Simulation summary

* SnGeSb₂Se₂Te₃ (Cm): GGA-PBEsol lattice constant a 13.34 Å, lattice constant b 5.909 Å, lattice constant c 9.265 Å, β of the conventional cell 133.7 °
* WReO₆ (Pmma), substitutional chlorine on the oxygen site (site 5 of 5), 1 in 24: GGA-PBEsol lattice constant a 5.393 Å, lattice constant b 3.753 Å, lattice constant c 10.78 Å, mean distance from the doped site to its 2 nearest neighbours 2.416 Å, change in volume per atom 1.592 %
* RuCu2Al6 (P-3m1), Pd substituting for Cu, 1 in 8: GGA-PBEsol lattice constant a 4.037 Å, lattice constant c 10.29 Å, mean distance from the doped site to its 8 nearest neighbours 2.551 Å, change in volume per atom 0.570 %
* NiCu₂Al (P2/m), substitutional gold on the copper site (next to 2 Al, 6 Cu and 4 Ni), under +3.6% of biaxial strain in the (010) plane (on the ordered crystal's own axes), 6.25% Au: GGA-PBEsol lattice constant a 4.321 Å, lattice constant b 2.631 Å, lattice constant c 4.450 Å, mean distance from the doped site to its 12 nearest neighbours 2.647 Å, change in volume per atom 0.881 %
* HfZrSnSe₆ (P3m1), substitutional bromine on the selenium site (site 1 of 6), 1 in 24: PBE+D3(BJ) lattice constant a 3.770 Å, lattice constant c 18.25 Å, mean distance from the doped site to its 3 nearest neighbours 2.883 Å, change in volume per atom 0.769 %
* ordered Sn₀.₀₆₂₅Ge₀.₀₆₂₅Si₀.₈₇₅ (P4̄m2): GGA-PBE lattice constant a 7.865 Å, lattice constant c 5.546 Å
* TiNbGe₂ (Amm2), substitutional silver on the titanium site, 11.1% Ag: GGA-PBEsol lattice constant a 8.120 Å, lattice constant b 3.282 Å, lattice constant c 4.888 Å, mean distance from the doped site to its 12 nearest neighbours 2.886 Å, change in volume per atom 0.583 %
* Mo2S3Se (P21/m), P substituting for S (site 3 of 3), 16.7% P: r2SCAN+D3(BJ) lattice constant a 5.573 Å, lattice constant b 3.228 Å, lattice constant c 12.25 Å, mean distance from the doped site to its 3 nearest neighbours 2.392 Å, change in volume per atom -1.065 %
* pyrite-type CdS₂ (Pa3̄), substitutional selenium on the sulfur site, 1 in 16: r²SCAN lattice constant a 6.371 Å, mean distance from the doped site to its nearest neighbour 2.217 Å, change in volume per atom 1.043 %
* ordered Mo₀.₂₅W₀.₇₅S₂ (Imm2), substitutional rhenium on the tungsten site (site 1 of 2), 1 in 6: PBE+D3(BJ) lattice constant a 3.149 Å, lattice constant b 24.24 Å, lattice constant c 5.453 Å, mean distance from the doped site to its 6 nearest neighbours 2.395 Å, change in volume per atom -0.354 %
* A15 Nb3Ga (Pm-3n), Pb substituting for Ga, 1 in 8: GGA-PBE lattice constant a 5.203 Å, mean distance from the doped site to its 12 nearest neighbours 2.998 Å, change in volume per atom 1.594 %
* HfTaNb2N4 (P3m1): r²SCAN lattice constant a 2.998 Å, lattice constant c 11.14 Å
* ordered HgS₀.₂Te₀.₈ (Imm2): GGA-PBEsol lattice constant a 4.531 Å, lattice constant b 22.64 Å, lattice constant c 6.353 Å, density 7.874 g/cm³, mean distance to the nearest neighbour 2.707 Å, mean distance from Hg to its 4 nearest neighbours 2.771 Å
* δ-GaSe (P63mc), Ge substituting for Ga (site 4 of 4), 1 in 24: PBE+D3(BJ) lattice constant a 3.788 Å, lattice constant c 31.80 Å, mean distance from the doped site to its 4 nearest neighbours 2.551 Å, change in volume per atom 0.256 %
* ordered Cd₀.₂Zn₀.₈S₀.₂Se₀.₈ (Cm), substitutional antimony on the zinc site (site 1 of 4), 1 in 12: GGA-PBEsol lattice constant a 7.010 Å, lattice constant b 4.047 Å, lattice constant c 16.71 Å, mean distance from the doped site to its 4 nearest neighbours 2.802 Å, change in volume per atom 2.774 %
* CSi₃ (R3m): GGA-PBEsol lattice constant a 3.309 Å, lattice constant c 17.98 Å, density 2.812 g/cm³, mean distance to the nearest neighbour 2.013 Å, shortest distance between two atoms 1.906 Å
* Se (C2), bismuth at a substitutional site (site 1 of 2), under +2% of biaxial strain in the (11-20) plane, 4.17% Bi: GGA-PBEsol lattice constant a 7.172 Å, lattice constant b 3.971 Å, lattice constant c 5.239 Å, mean distance from the doped site to its 2 nearest neighbours 2.761 Å, change in volume per atom 0.651 %
* SnGe₅Se₂Te₄ (Cm), substitutional carbon on the germanium site (site 2 of 5), 20% C: GGA-PBEsol lattice constant a 20.63 Å, lattice constant b 3.968 Å, lattice constant c 7.525 Å, mean distance from the doped site to its 6 nearest neighbours 2.835 Å, change in volume per atom -4.766 %
* Sb2SeTe2 (R3m), Si substituting for Sb (next to 3 Se and 3 Te), 1 in 14: PBE+D3(BJ) lattice constant a 4.161 Å, lattice constant c 29.12 Å, mean distance from the doped site to its 6 nearest neighbours 2.762 Å, change in volume per atom -1.271 %
* purple plague (AuAl₂): r²SCAN lattice constant a 6.010 Å [lab value: a = 6 Å (face-centred cubic)]
* zincblende InSb (F4̄3m): GGA-PBE lattice constant a 6.640 Å [lab value: a = 6.47 Å (zincblende)]
* La3CuGeSe7 (P63): GGA-PBEsol lattice constant a 10.63 Å, lattice constant c 6.083 Å [lab value: a = 10.62 Å (hexagonal)]
* hcp Co (P6₃/mmc), iron at a substitutional site, 1 in 36: GGA-PBEsol lattice constant a 2.459 Å, lattice constant c 3.975 Å, mean distance from the doped site to its 12 nearest neighbours 2.462 Å, change in volume per atom 0.239 %
* PdNiSi₄ (R3̄m): GGA-PBEsol lattice constant a 3.938 Å, lattice constant c 19.42 Å, density 5.301 g/cm³, mean distance to the nearest neighbour 2.365 Å, shortest distance between two atoms 2.320 Å
* TiTa₂Nb₃N₆ (P3m1), substitutional chlorine on the nitrogen site (site 5 of 6), 4.17% Cl: r²SCAN lattice constant a 2.954 Å, lattice constant c 17.26 Å, mean distance from the doped site to its 6 nearest neighbours 2.345 Å, change in volume per atom 1.820 %
* HfReSi (P6̄2m): r²SCAN lattice constant a 6.932 Å, lattice constant c 3.380 Å, density 13.91 g/cm³, mean distance to the nearest neighbour 2.573 Å, shortest distance between two atoms 2.451 Å [lab value: a = 6.924, c = 3.389 Å (X-ray powder diffraction)]
* ScCl₃, free-standing 2D crystal: GGA-PBE lattice constant a 6.488 Å, height between the outermost atoms 2.858 Å
* La₂OSe₂ (P2₁/c): GGA-PBEsol lattice constant a 8.881 Å, lattice constant b 7.395 Å, lattice constant c 7.362 Å, density 6.294 g/cm³, mean distance to the nearest neighbour 2.629 Å, β of the conventional cell 99.59 °
* SrPbGeO₄ (P2₁2₁2₁): GGA-PBE lattice constant a 6.083 Å, lattice constant b 7.416 Å, lattice constant c 10.09 Å
* HfMg (P6̄m2): GGA-PBE lattice constant a 3.042 Å, lattice constant c 5.466 Å, density 7.688 g/cm³, mean distance to the nearest neighbour 3.042 Å, shortest distance between two atoms 3.042 Å
* CaMg2Bi2 (P-3m1): GGA-PBEsol lattice constant a 4.735 Å, lattice constant c 7.592 Å [lab value: a = 4.73, c = 7.68 Å (Al2CaSi2 type, X-ray diffraction)]
* alpha-Fe: GGA-PBE lattice constant a 2.840 Å, density 8.094 g/cm³, mean distance to the nearest neighbour 2.460 Å, mean distance from Fe to its 8 nearest neighbours 2.460 Å [lab value: a = 2.86 Å (α, bcc, 293 K), density 7.86 g/cm³ (bc cubic, 293 K)]